Calculated properties

Calculations on Bi3In3Cu (Fmm2) with r²SCAN yield an average volume per atom of 26.4 Å^3/atom.
Calculations on NiTa3 (Pm-3n) (with the lattice vectors of Ta3Pd) with SevenNet-0 (machine-learned potential) yield a VRH shear modulus G of 31.58 GPa, an isotropic Young's modulus in the Voigt–Reuss–Hill (VRH) scheme of 88.64 GPa, an elastic tensor component C11 of 231.9 GPa, an elastic tensor component C12 of 113.7 GPa, an elastic tensor component C44 of 20.18 GPa and a Poisson's ratio (Hill) of 0.404.
Calculations on VTiZr2S8 (P-3m1) (at 4 GPa) with LDA yield a net spin moment of 0.09 μ_B/atom.
Calculations on CAsF5N2OS2 (P21/c) with rVV10 yield an effective mass of electrons of 4.87 m_0.
With HSE06, we obtain for Ti2YB2 (I4/mmm) (with the lattice vectors of LaTi2B2) a calculated band-gap energy of 0.00 eV.
With TM, we obtain for Ga2In2BSb5 (R3m) (remark: doubtful: it includes the strain energy of another functional's geometry) a formation enthalpy of 0.19 eV per atom.
With PBEsol, we obtain for KTlZn2As2 (P-3m1) a harmonic average of the effective mass of holes over crystal directions of 0.413 m_0.
With PBEsol, we obtain for CeSi2 (cerium disilicide) (I41/amd) (remark: without LO-TO splitting) a maximum zone-center phonon frequency (no LO-TO splitting) of 435 cm-1.
Calculations on Mn2GeAl (P4/mmm) with HSE06 (remark: doubtful: it includes the strain energy of another functional's geometry) yield a formation enthalpy of 0.36 eV per atom.
With HSE06, we obtain for Zn2CsI5 (C2) a lattice constant a of 12.82 angstrom, a unit-cell parameter b of 6.483 angstrom, a c lattice constant of 8.787 angstrom, a mass per unit volume of 4.125 g/cm3, an average nearest-neighbor distance ⟨d_NN⟩ of 2.780 angstrom and a lattice angle β of the conventional cell of 98.05 degrees.
Calculations on Pt2Cu3Ga2 (R3m) (+1.5% uniaxial strain along [0001]) with PBEsol yield a calculated band-gap energy of 0.00 eV.
Calculations on ordered K0.5Na0.5TlCl4 (I-4) (-3% strain along [100], no Poisson relaxation) with PBEsol yield a calculated direct gap E_g,dir of 2.060 eV.
With mBEEF, we obtain for NiCoV2Si2 (P-4m2) ((001) in-plane biaxial strain of -1%) (remark: doubtful) a near-E_F spin polarization of 87.00 %.
With r²SCAN, we obtain for CsCl-type RuTi a density of electronic states g(E) within roughly 0.2 eV on either side of the Fermi level of 0.232 states/eV per atom, an average Fermi velocity of 6.942 10⁵ m/s, an elastic tensor component C12 of 117.9 GPa and an elastic tensor component C44 of 93.64 GPa.
Calculations on NiAs-type NbS (P63/mmc) (+1.5% uniaxial strain along [1-100]) with r²SCAN yield a density of electronic states g(E) within roughly 0.2 eV on either side of the Fermi level of 0.652 states/eV per atom, an average Fermi velocity of 5.380 10⁵ m/s, an E_strained − E_unstrained of 1.814 meV per atom and an applied uniaxial stress (σ > 0 for tension) of 2.559 GPa.
Calculations on TeSe3O (P1) (+1.5% strain applied along the [010] axis) with PET-OMAD-S (machine-learned potential) yield an average volume per atom of 24.3 Å^3/atom.
With r2SCAN+rVV10, we obtain for Zn2CoMn (I4/mmm) (at 3 GPa) a net spin moment of 1.23 μ_B/atom.
Calculations on C18H16N2O4 (P-1) with HSE06+D3 yield a lattice constant a of 5.730 angstrom, a unit-cell parameter b of 7.944 angstrom, a c lattice constant of 8.786 angstrom, a mass per unit volume of 1.414 g/cm3 and an average nearest-neighbor distance ⟨d_NN⟩ of 1.121 angstrom. Measurements on it find a = 5.741, b = 8.219, c = 8.838 Å (single crystal, 293 K, single-crystal X-ray diffraction, on the paper's own axes).
With PET-OMat-S (machine-learned potential), we obtain for MnSn2 (manganese distannide) (P4/mmm) (remark: not the ground state) a formation enthalpy of 0.15 eV per atom. In experiments on MnSn2 (tetragonal, I4/mcm), the formation enthalpy is -27.4 kJ/mol (298 K).
Calculations on joséite-B (Bi4Te2S) with LDA yield a calculated band-gap energy of 0.00 eV.
With mTASK, we obtain for RuN3O3I (P63mc) (remark: doubtful) a harmonic average of the effective mass of holes over crystal directions of 4.346 m_0.
With PBEsol, we obtain for ScTiPt (P-62m) an average volume per atom of 18.1 Å^3/atom.
With MACE-MPA-0 (machine-learned potential), we obtain for AlNaMg2Te4 (I-42m) a formation enthalpy of -0.79 eV per atom.
Calculations on CdSn3S4 (Pm-3m) ((001) in-plane biaxial strain of -1.6%) with MACE-MPA-0 (machine-learned potential) yield an average volume per atom of 23.6 Å^3/atom.
With PET-OMAD-S (machine-learned potential), we obtain for RhCu3 (P63/mmc) an average volume per atom of 12.0 Å^3/atom.
Calculations on NbAlPb2O6 (Fm-3m) (with the lattice vectors of Ba2AlNbO6) with HSE06 yield a calculated direct gap E_g,dir of 3.788 eV, a harmonic average of the effective mass of holes over crystal directions of 0.448 m_0, a VRH shear modulus G of 82.16 GPa, an isotropic Young's modulus in the Voigt–Reuss–Hill (VRH) scheme of 209.2 GPa, an elastic tensor component C11 of 225.5 GPa and an elastic tensor component C12 of 118.2 GPa.
With PET-OMAD-S (machine-learned potential), we obtain for B5AlP5As (P3m1) a VRH shear modulus G of 93.63 GPa, an isotropic Young's modulus in the Voigt–Reuss–Hill (VRH) scheme of 227.9 GPa, an elastic tensor component C11 of 254.4 GPa, an elastic tensor component C12 of 65.55 GPa, an elastic tensor component C13 of 56.43 GPa and an elastic tensor component C33 of 353.2 GPa.
With r2SCAN+D4, we obtain for Bi2Fr9Sb (Immm) ((010) in-plane biaxial strain of -1.5%) a calculated direct gap E_g,dir of 0.481 eV.
Calculations on HgCu2GeSe3Te (Cm) (+2.4% strain applied along the [010] axis) with r²SCAN yield a longest Cu–neighbour distance in the first coordination sphere of 2.569 angstrom and an average lateral strain of -0.791 %.
With r²SCAN, we obtain for Yb3Ag2HgGe3 (Ima2) a formation enthalpy of -0.57 eV per atom.
Calculations on Mg2Ge3 (C2/m) with optB86b-vdW yield a formation enthalpy of -0.04 eV per atom.
With r²SCAN, we obtain for Ti5Ge3C (P63/mcm) an average volume per atom of 14.4 Å^3/atom.